First-principles data

compound & symmetry & case & experimental value & functional & remark & result \\
\hline
Mo4 W1 & I4/m & - & - & RPBE & - & near-Fermi-level density of states (DOS, window half-width ≈ 0.2 eV) 0.558 states/eV per atom \\
iron pyrite (FeS$_{2}$) & - & P$_{\mathrm{S}}$ center, 12.5% P & - & DFT-PBE & - & cell spin magnetic moment 1 Bohr magnetons; largest atomic spin magnetic moment 0.373 Bohr magnetons \\
TaNbN2 & P-6m2 & - & - & PET-OMat-S (machine-learned potential) & - & Voigt–Reuss–Hill shear modulus 178.1 GPa; E$_{VRH}$ 454.6 GPa; C11 565.3 GPa; C12 238.4 GPa; C13 207.1 GPa; C33 609.4 GPa \\
HfZrNbN3 & P3m1 & (11-20) surface, 9.5 Å film & - & DFT (LDA) & - & near-Fermi-level density of states (DOS, window half-width ≈ 0.2 eV) 0.413 states/eV per atom \\
TiW2MoSe4Te3S & Pm & - & - & PBE+D3(BJ) & - & mean separation ⟨d⟩ between tungsten and its 6 closest neighbors 2.596 Å; mean separation ⟨d⟩ between titanium and its 6 closest neighbors 2.647 Å \\
In2AlAs2Sb & Imm2 & - & - & PBEsol+D3(BJ) & - & calculated gap between the highest occupied and lowest unoccupied levels 0.000 eV \\
Cu1 O8 Rh4 Zn1 & F$\bar{4}$3m & - & - & WC & - & near-Fermi-level density of states (DOS, window half-width ≈ 0.4 eV) 0.389 states/eV per atom \\
tetragonal MgH$_{2}$ & - & - & - & mBJ & - & calculated widest band gap in the vicinity of the Fermi level 5.677 eV; calculated gap between the highest occupied and lowest unoccupied levels 5.677 eV \\
Hg1 Mg1 Te2 & R3m & (11$\bar{2}$0) face, 9.2 Å film & - & revTPSS & - & E$_{vac}$ − E$_{VBM}$ 5.43 eV \\
AgCrSeTe & R3m & (11-20) surface, 8.6 Å film & - & DFT-PBEsol & - & net magnetic moment μ 0.75 μ_B/atom \\
La1 Lu1 N2 & P4/mmm & (110) face, 12.4 Å film & - & DFT-PBEsol & doubtful: the k-points may have missed a band edge, or a crossing of bands & CBM depth below vacuum 2.26 eV \\
Mo2 S5 Te3 W2 & Cm & - & - & PBE+D3(BJ) & - & a 15.86 Å; unit-cell edge length b 3.284 Å; c-axis lattice parameter 11.24 Å; mass density 7.335 g cm⁻³; average nearest-neighbor distance ⟨d$_{NN}$⟩ 2.478 Å; lattice angle β of the conventional cell 121.5 deg \\
CdI2-type IrTe$_{2}$ & - & - & a = 3.928, c = 5.405 Å (powder) & PBE+D3(BJ) & - & a 3.938 Å; c-axis lattice parameter 5.292 Å \\
In6 S2 Se1 Te3 & - & nanosheet & - & DFT-r2SCAN & - & E$_{f}$ -0.56 eV atom⁻¹ \\
Hf2 O12 Sr4 Ti1 Zr1 & P4/m & - & - & DFT-PBE & - & calculated energy gap 2.85 eV \\
Ge2 Hf1 Sn1 & R3m & (11$\bar{2}$0) face, 17.4 Å film & - & DFT-PBEsol & doubtful: the cells may differ in a second way, such as a distortion that only some of them made, so their differences needn't come from the stated change & work function Φ 4.38 eV \\
Cd2PCl & P3m1 & - & - & DFT-PBE & - & E$_{f}$ -0.41 eV atom⁻¹ \\
IrPdSi2 & Pmn21 & (100) surface, 7.0 Å film & - & DFT-PBEsol & - & work function Φ 4.80 eV \\
Bi1 I4 Li1 & Imma & (110) face, 9.4 Å film & - & SevenNet-0 (machine-learned potential) & - & surface formation energy 0.06 J/m2 \\
Ge1 Hg2 O4 & Fddd & nanosheet, 1 layer & - & HSE06@PBE & - & calculated energy gap 4.14 eV \\
hexagonal CsMgCl3 & P63/mmc & (11-20) surface, 14.9 Å film & - & DFT-PBE & - & E$_{vac}$ − E$_{VBM}$ 6.78 eV \\
Bi1 Fe1 I1 & Pmn2$_{1}$ & - & - & PET-OMat-S (machine-learned potential) & without LO-TO splitting & ω$_{max}$(Γ) 205 cm⁻¹ \\
zinc-blende AlP & F$\bar{4}$3m & (110) face, 9.7 Å film & - & DFT (LDA) & - & E$_{vac}$ − E$_{VBM}$ 5.86 eV \\
Mo3 N4 V1 & P$\bar{3}$m1 & Ti$_{\mathrm{V}}$ center, 1 in 4 & - & DFT-PBEsol & - & substitutional energy -1.03 eV \\
PbBr2 & R-3m & sheet, 2 layers & bulk PbBr2 (Pnma): optical gap = 3.97 eV (8 K, polarized reflectance) & DFT-HSE06 & - & calculated energy gap 3.57 eV \\
C1 N2 Ta3 & Amm2 & (010) face, 13.8 Å film & - & PET-MAD-S 1.6 (machine-learned potential) & - & surface formation energy 3.10 J/m2 \\
Hf1 S8 Sn2 Zr1 & Pm & nanosheet, 2 layers & - & DFT (LDA) & - & CBM depth below vacuum 5.63 eV \\
Ge2SiC & R3m & (11-20) surface, 5.3 Å film & - & PBE+D3(BJ) & doubtful: it includes the strain energy of another functional's geometry & surface formation energy 0.98 J/m2 \\
Mo1 O6 W1 & Pmn2$_{1}$ & nanosheet, 2 layers & - & DFT-r2SCAN & - & CBM depth below vacuum 7.09 eV \\
O2 Te1 & P4$_{3}$2$_{1}$2 & (001) face, 7.4 Å film & - & DFT-PBEsol & - & CBM depth below vacuum 2.79 eV \\
SrIrO3 & Cmcm & - & - & DFT-PBEsol & - & near-Fermi-level density of states (DOS, window half-width ≈ 0.4 eV) 0.492 states/eV per atom; spin polarization near the Fermi level -5.73 %; largest atomic spin magnetic moment 0.213 Bohr magnetons \\
Fe1 Pd1 Si4 & R$\bar{3}$m & (11$\bar{2}$0) face, 3.8 Å film & - & r2SCAN+rVV10 & - & near-Fermi-level density of states (DOS, window half-width ≈ 0.2 eV) 0.428 states/eV per atom; spin polarization near the Fermi level -15.16 %; largest atomic spin magnetic moment 1.617 Bohr magnetons \\